Calculated properties

Crystal, Symmetry, Case, Method, Remark, Result, experiment
4H-SiC, P63mc, +0.5% biaxial strain in the (0001) plane, PET-OMat-S (machine-learned potential), -, wavenumber of the lowest-lying optical phonon at the Brillouin zone centre (negative if imaginary) 191.6 cm^-1, -
GaAlPAs, "R3m, rhombohedral", -1% (11-20) biaxial strain, LDA, -, atomic volume 20.8 A^3/atom, -
ZrTi2N3, "P2/m, monoclinic", under uniaxial strain of -2.4% in the [010] direction, GGA-PBEsol, -, longest Ti bond length in the first coordination shell 2.210 Å; average transverse strain 0.624 %, -
ordered RuGe0.25Si0.75, "R3, rhombohedral", "uniaxial [0001] strain of +1.5%, laterally clamped", MACE-MPA-0 (machine-learned potential), -, strain energy E_s 3.075 meV per atom; σ_uniaxial (tensile > 0) 4.711 GPa, -
OsTcO6, "P4/mmm, tetragonal", -, PW91, -, D(E) averaged from about 0.2 eV below to about 0.2 eV above E_F 0.289 states/eV per atom, -
TaSi2CGe2, P3m1, -1.5% biaxial strain in the (0001) plane, GGA-PBE, -, D(E) averaged from about 0.4 eV below to about 0.4 eV above E_F 0.372 states/eV per atom; strain energy E_s 4.650 meV per atom; mean in-plane stress σ_∥ (positive = tensile) -2.721 GPa, -
K2SeBr6, "Fm-3m, cubic", +1.5% (001) biaxial strain, HSE06@PBE, -, "calculated direct gap E_g,dir 2.954 eV", -
shandite Ni3Pb2S2, -, -2% (0001) biaxial strain, r²SCAN, -, a-axis lattice constant 5.519 Å; unit-cell parameter c 13.89 Å; volumetric mass density 8.898 g cm⁻³; mean distance to the closest neighbouring atom 2.346 Å; minimum first-shell distance around S 2.171 Å; longest S bond length in the first coordination shell 2.171 Å, "unstrained Ni3Pb2S2 (shandite, R-3m): a = 5.576, c = 13.658 Å; unstrained Ni3Pb2S2 (shandite, R-3m): density = 8.72 g/cm³"
W2S3Se, Pmc21, -, HSE, -, calculated energy band gap 1.38 eV, -
TiBiFe2O6, "R3, rhombohedral", under 6 GPa, GGA-PBE, -, D(E) averaged from about 0.2 eV below to about 0.2 eV above E_F 0.738 states/eV per atom; maximum local spin moment 3.558 μB, -
AlAs, -, "uniaxial [111] strain of -3%, laterally clamped", GFN1-xTB (tight binding), -, strain energy E_s 7.367 meV per atom; σ_uniaxial (tensile > 0) -3.703 GPa, -
In4Ga4SSe7, "P3m1, trigonal", -, r²SCAN+rVV10, -, calculated energy band gap 0.93 eV, -
Ge3SiO8, C2/m, -, r²SCAN, -, atomic volume 8.9 A^3/atom, -
Co, Fm-3m, -, GGA-PBEsol, -, atomic volume 10.4 A^3/atom, volume = 11.17 Å³/atom (diffraction)
LaBiRu2O6, P4/mmm, -, r²SCAN, -, calculated energy band gap 0.00 eV, -
Sr2GaTaO6, "P4/mbm, tetragonal", -, RPBE, doubtful: it includes the strain energy of another functional's geometry, energy per atom referenced to the I4/m atomic arrangement 27.64 meV per atom, -
MgGeN2, P-6m2, -, rev-vdW-DF2, -, E_form 0.53 eV per atom, -
Mg3SSeTe, "P3m1, trigonal", under uniaxial strain of -0.5% in the [11-20] direction, GGA-PBE, -, directionally averaged hole effective mass (harmonic mean) 0.478 m₀; strain energy E_s 0.102 meV per atom; σ_uniaxial (tensile > 0) -0.226 GPa, -
PbSnSTe, "Pmmn, orthorhombic", under uniaxial strain of -1.2% in the [001] direction, PET-OMat-S (machine-learned potential), -, wavenumber of the lowest-lying optical phonon at the Brillouin zone centre (negative if imaginary) -42.79 cm^-1, -
BeCdNCl, "P3m1, trigonal", -, LDA, -, atomic volume 16.3 A^3/atom, -
ordered HfSe1.5Te0.5, "P21/m, monoclinic", -, MACE-MPA-0+D3(BJ) (machine-learned potential), -, incompressibility 27 GPa, -
2H-PbI2, P-3m1, -3.6% biaxial strain in the (0001) plane, SevenNet-l3i5+D3(BJ) (machine-learned potential), -, atomic volume 40.3 A^3/atom, unstrained PbI2 (P-3m1): volume = 41.79 Å³/atom (diffraction)
Pb2GeSe3, "P-3m1, trigonal", -, GGA-PBE, -, incompressibility 50 GPa, -
W3P, "I-42m, tetragonal", -, GGA-PBEsol, -, atomic volume 14.4 A^3/atom, -
InTe, "R3m, rhombohedral", -, PBE+D3(BJ), -, volumetric mass density 5.722 g cm⁻³; mean distance to the closest neighbouring atom 2.825 Å; a-axis lattice constant 4.324 Å; unit-cell parameter c 26.07 Å; mean distance d_avg of the 3 nearest atoms from the Te site 2.861 Å, "InTe (tetragonal, I4/mcm): density = 6.29 g/cm³"
B2 RuSi, -, -1% (001) biaxial strain, optB88-vdW, -, D(E) averaged from about 0.2 eV below to about 0.2 eV above E_F 0.138 states/eV per atom; strain energy E_s 4.483 meV per atom; mean in-plane stress σ_∥ (positive = tensile) -5.553 GPa, -
BaPbHfZrO6, "Pmmm, orthorhombic", under uniaxial strain of -2% in the [010] direction, r²SCAN, -, atomic volume 14.4 A^3/atom, -
Ti3Nb3C4, "P-3m1, trigonal", -, MACE-MPA-0 (machine-learned potential), -, C11 342.2 GPa; C12 105.4 GPa; C13 81.84 GPa; C33 288.8 GPa; C44 -307.4 GPa, -
CsCoCl3, P63/mmc, spins alternating (0001) planes, AM05, doubtful: it includes the strain energy of another functional's geometry, energy difference ΔE relative to the calculation started from ferromagnetic (FM) order 150.2 meV per Co atom, -
W2Mo2S5Se3, "P3m1, trigonal", "under biaxial strain of +3% in the (0001) plane, other dimensions fixed", PBE+D3(BJ), -, mean distance to the closest neighbouring atom 2.470 Å; minimum first-shell distance around S 2.431 Å; longest S bond length in the first coordination shell 2.436 Å, -
W3Ag, "P2/m, monoclinic", under 7.5 GPa, r²SCAN, -, D(E) averaged from about 0.2 eV below to about 0.2 eV above E_F 0.600 states/eV per atom, -
ordered Mg0.75Zn0.25O, "C2/m, monoclinic", -, rigid-ion Morse (force field), -, atomic volume 9.4 A^3/atom, -